First-principles data

delafossite AlCuO2 in R-3m, rhombohedral, (0001) biaxial strain, ε_∥ = +2.4%, ε_⊥ = 0; PBE; minimum optical phonon frequency ω_min at the Γ point (imaginary modes negative): 152.8 1/cm; direction-averaged optical dielectric constant: 5.384; isotropically averaged refractive index n(λ → ∞): 2.320; Δn (n_e − n_o): -0.280; vs experiment: unstrained AlCuO2 (R-3m): electronic permittivity = 5.1 (single crystal, in the basal plane, fit to refractive-index dispersion from interference fringes)
hcp Ag in P63/mmc, hexagonal, uniaxial strain ∥ [0001]: +1%; PET-OMAD-S (machine-learned potential); minimum optical phonon frequency ω_min at the Γ point (imaginary modes negative): 75.04 1/cm